First-principles data

We ran DFT (PBE) on trigonal ordered Nb0.25Ta0.75Co2 (P3m1, no. 156) (remark: doubtful: it includes the strain energy of another functional's geometry) and found that its energy of formation is -0.17 eV per atom.

When tetragonal CuIn2LiTe4 (I-4, no. 82) (+3% biaxial strain parallel to (001)) is calculated with DFT (PBEsol), the volume is 31.5 Å³ per atom.

When tetragonal ordered Sn0.0625Ge0.0625Si0.875 (P-42m, no. 111) is calculated with DFT (PBEsol), the lattice constant a is 5.520 Å, the lattice constant c is 11.04 Å, the density is 2.886 g/cm³ and the mean distance to the nearest neighbour is 2.377 Å.

We ran revPBE on tetragonal Mg3Ni8Pd (P-4m2, no. 115) and found that its density of states within about 0.4 eV of the Fermi level is 0.990 states/eV per atom.

We ran DFT (PBE) on tetragonal O6PbTi2Zr (P4/mmm, no. 123) (remark: doubtful: it includes the strain energy of another functional's geometry) and found that its energy of formation is -2.41 eV per atom.

We ran DFT (PBE) on trigonal AlAs2Ga2P (P3m1, no. 156) (-2.4% strain applied along the [0001] axis) and found that its volume is 22.3 Å³ per atom.

When triclinic AgAu2I8Li (P-1, no. 2) is calculated with HSE06@PBE (remark: doubtful: the step to a band edge, which was taken from another method's bands, may not hold here), the theoretical band gap is 0.94 eV.

We ran PET-OMAD-S (machine-learned potential) on Hf3Si3N8 (P-6) and found that its energy of formation is -1.27 eV per atom.

We ran HSE06@PBE on a nanosheet of ordered HfSe0.75S1.25 (isotropic in-plane strain of -1.2%) and found that its theoretical band gap is 1.33 eV.

When cerussite (CO3Pb) (Pnma, no. 62) (+1% biaxial strain parallel to (001)) is calculated with r2SCAN+rVV10, the mean electron mass is 0.64 electron masses.

We ran r2SCAN meta-GGA on orthorhombic NaNb2O5 (Cmmm, no. 65) and found that its energy of formation is -2.71 eV per atom.

When orthorhombic Co2FeMnNi4 (Pmm2, no. 25) is calculated with DFT (PBE), the net moment is 1.42 μB per atom.

When fluorite CdF2 (Fm-3m, no. 225) is calculated with DFT (PBEsol), the volume is 13.0 Å³ per atom. Experimentally, it has a volume of 13.03 Å³/atom (diffraction).

We ran DFT (PBE) on tetragonal Au5Pt3 (P4mm, no. 99) and found that its theoretical band gap is 0.00 eV.

When trigonal HfS4Sn (P-3m1, no. 164) is calculated with AM05, the mean electron mass is 0.44 electron masses.

We ran PET-OMat-S (machine-learned potential) on tetragonal HgPbSSe (P4/mmm, no. 123) and found that its volume is 25.9 Å³ per atom.

We ran DFT (PBEsol) on monoclinic SSe8TeZn10 (Cm, no. 8) (-3% biaxial strain parallel to (001)) and found that its volume is 21.8 Å³ per atom.

When orthorhombic ordered Hf0.5Ti0.5O2 (Pmmm, no. 47) (-1.5% strain applied along the [010] axis) is calculated with PBE0, the theoretical band gap is 4.17 eV. Measurements on Hf0.5Ti0.5O2 (orthorhombic, Pbcn) find an optical gap of 3.42 eV (nanostructure, nanocrystalline sputtered film, allowed indirect transition, optical transmission).

We ran revTPSS on orthorhombic B6CoFe2Ni3 (Amm2, no. 38) and found that its density of states within about 0.4 eV of the Fermi level is 0.408 states/eV per atom, its spin polarisation near the Fermi level is -5.49 % and its largest spin moment on one atom is 1.238 μB.

We ran optB88-vdW on monoclinic ordered Ta0.6Nb0.4C (Cm, no. 8) (+1.5% strain applied along the [001] axis) and found that its density of states within about 0.2 eV of the Fermi level is 0.800 states/eV per atom.

We ran Stillinger-Weber (force field) on tetragonal ordered CdS0.5Se0.5 (P-4m2, no. 115) (+3% biaxial strain parallel to (001), zero out-of-plane strain) and found that its lowest optical phonon at the zone centre (negative if imaginary) is 114.5 cm⁻¹.

We ran MACE-MPA-0 (machine-learned potential) on trigonal ordered Sn0.5Si0.5O2 (P-3m1, no. 164) and found that its elastic constant C44 is 3.57 GPa and its Poisson's ratio (Hill average) is 0.425.

When Ge3Si (P3m1) (-1.5% uniaxial strain along [0001], other dimensions held) is calculated with DFT-LDA, the energy relative to the unstrained cell is 2.927 meV/atom and the uniaxial stress, positive in tension is -2.991 GPa.

We ran DFT (PBE) on Ir and found that its volume is 14.5 Å³ per atom. As measured, it has a volume of 14.15 Å³/atom (diffraction).

We ran MACE-MPA-0 (machine-learned potential) on rhombohedral GaInS3 (R32, no. 155) and found that its lowest optical phonon at the zone centre (negative if imaginary) is 57.51 cm⁻¹.

When trigonal Al4S2SeTe (P3m1, no. 156) (+0.5% biaxial strain parallel to (0001)) is calculated with SevenNet-l3i5+D3(BJ) (machine-learned potential), the volume is 25.0 Å³ per atom.

When orthorhombic O5TaV (Pmc21, no. 26) (with the lattice vectors of TaNbO5) is calculated with DFT (PBEsol), the mean distance to the nearest neighbour is 1.782 Å and the mean distance from the V site to its 5 nearest neighbours is 1.836 Å.

We ran GFN1-xTB (tight binding) on BAl5P6 (Cm) and found that its volume is 19.9 Å³ per atom.

We ran r2SCAN+D4 on cubic ordered RbBr0.75Cl0.25 (Im-3m, no. 229) and found that its bulk modulus is 19 GPa.

We ran DFT (PBE) on monoclinic Li2Mn3NbO8 (C2/m, no. 12) and found that its lattice constant a is 10.07 Å, its lattice constant b is 6.141 Å, its lattice constant c is 6.148 Å, its density is 4.287 g/cm³, its mean distance to the nearest neighbour is 1.927 Å and its β of the conventional cell is 125.5 °.

We ran WC on rhombohedral LiPrTl2 (R-3m, no. 166) and found that its net moment is 0.00 μB per atom.

When monoclinic F3P3Y4 (P2/m, no. 10) is calculated with DFT (PBE), the bulk modulus is 71 GPa.